Computed values

## ordered Si$_{0.5}$Ge$_{2.5}$N$_{4}$ (#166)
PBE+D3(BJ) results
effective mass of electrons: 0.41 m0

## Ruddlesden-Popper Sr$_{2}$TiO$_{4}$
PBEsol results
computed bandgap energy: 2.00 eV
expt.: band gap 3.46 eV (K2MgF4-type layered perovskite, powder, diffuse reflectance spectroscopy)